First-principles data

DFT (PBEsol) run on epsilon-triiron nitride (remark: doubtful) finished: formation energy per atom = -0.18 eV per atom
SevenNet-0 (machine-learned potential) run on perovskite potassium zinc trifluoride finished: cell volume per atom = 14.0 Å³/atom [experiment: volume 13.29 Å³/atom (diffraction)]
DFT (LDA) run on orthorhombic PdPtSe4 (No. 29), (2,2) superlattice (remark: doubtful: it includes the strain energy of another functional's geometry) finished: formation energy per atom = -0.27 eV per atom
DFT (r2SCAN) run on orthorhombic Au3Sn (No. 44) finished: mass per unit volume = 15.08 g cm⁻³, mean nearest-neighbor separation = 2.790 Å, cell parameter a = 3.571 Å, lattice parameter b = 9.115 Å, c-axis lattice parameter = 4.801 Å, average bond length from Au to its 12 closest atoms = 3.058 Å
DFT (PBEsol) run on B31 rhodium monogermanide finished: D(E) averaged from about 0.4 eV below to about 0.4 eV above E_F = 0.446 states/eV per atom
OFR2 run on Sc2NiPd (P4/mmm), 2 + 2 superlattice finished: calculated energy band gap = 0.00 eV
hybrid DFT (HSE06) run on tetragonal ordered Si0.5Ge0.5O2 (No. 82), (3,3) superlattice finished: mass per unit volume = 2.878 g cm⁻³, mean nearest-neighbor separation = 1.661 Å, cell parameter a = 5.024 Å, c-axis lattice parameter = 22.59 Å, average bond length from Si to its 4 closest atoms = 1.617 Å, average bond length from Ge to its 4 closest atoms = 1.730 Å
DFT (PBEsol) run on monoclinic Sr2La2LiCuS2Te4 (No. 12), (2,2) superlattice finished: average electron effective mass = 0.49 m0
hybrid DFT (HSE06) run on V2CoIrNi2Si6 (Pc), 2 + 2 superlattice finished: average bond length from Co to its 8 closest atoms = 2.318 Å, average bond length from Ir to its 8 closest atoms = 2.427 Å
DFT (PBEsol) run on orthorhombic ordered Ta0.5Nb0.5Pd3 (No. 25), (1,1) superlattice finished: D(E) averaged from about 0.4 eV below to about 0.4 eV above E_F = 0.551 states/eV per atom
HSE06+D3(BJ) run on 4Hb-tantalum disulphide finished: cell volume per atom = 17.8 Å³/atom [experiment: TaS2 (Fmm2): volume 35.06 Å³/atom (diffraction)]
DFT (r2SCAN) run on LaCuZn2Si (Imm2) finished: D(E) averaged from about 0.4 eV below to about 0.4 eV above E_F = 0.366 states/eV per atom
r2SCAN+rVV10 run on tetragonal LaAgIn3 (No. 107) finished: calculated energy band gap = 0.00 eV
DFT (r2SCAN) run on orthorhombic CuAgSc2S4 (No. 17), (2,2) superlattice finished: median photon energy hν for optical transitions = 4.509 eV
DFT (r2SCAN) run on cubic RbBaP (No. 216) finished: formation energy per atom = -0.80 eV per atom
r2SCAN+rVV10+SOC run on Mn2SSe2, 2D form, bilayer, parallel stacking, Se over Se finished: vacuum work function = 5.69 eV
hybrid DFT (HSE06) run on triclinic Ag2AlFeCl6I2 (No. 1), (1,1) superlattice (remark: doubtful: it relaxed to a cell whose proportions differ from the given one's by over 8%) finished: formation energy per atom = -1.03 eV per atom
SCAN+rVV10 run on InBi (P21/m), 4 + 4 superlattice (remark: doubtful) finished: D(E) averaged from about 0.4 eV below to about 0.4 eV above E_F = 0.395 states/eV per atom
DFT (PBEsol) run on orthorhombic Ni2Pd2Au (No. 47), (1,1) superlattice finished: D(E) averaged from about 0.4 eV below to about 0.4 eV above E_F = 1.394 states/eV per atom, spin polarisation near the Fermi level = -51.86 %, maximum spin magnetic moment on a single atom = 0.813 Bohr magnetons
rMS-RPBEl run on tetragonal RuSi2 (No. 123) finished: formation energy per atom = -0.42 eV per atom [experiment: RuSi2 (phase not stated): formation enthalpy -16 kcal/mol (298 K)]
DFT (r2SCAN) run on rhombohedral Zr6Al2BC (No. 166), (2,2) superlattice finished: mass per unit volume = 5.449 g cm⁻³, mean nearest-neighbor separation = 2.464 Å, cell parameter a = 6.456 Å, c-axis lattice parameter = 31.61 Å, average bond length from C to its 6 closest atoms = 2.264 Å, average bond length from B to its 6 closest atoms = 2.300 Å
DFT (LDA) run on trigonal Ti4Ga2GeC (No. 164), (1,1) superlattice (remark: doubtful: it includes the strain energy of another functional's geometry) finished: formation energy per atom = -0.58 eV per atom
DFT (PBEsol) run on trigonal BaSrNi2S6 (No. 164), (2,2) superlattice finished: cell volume per atom = 19.9 Å³/atom
DFT (PBEsol) run on tetragonal FeCo3Al2 (No. 123) finished: formation energy per atom = -0.42 eV per atom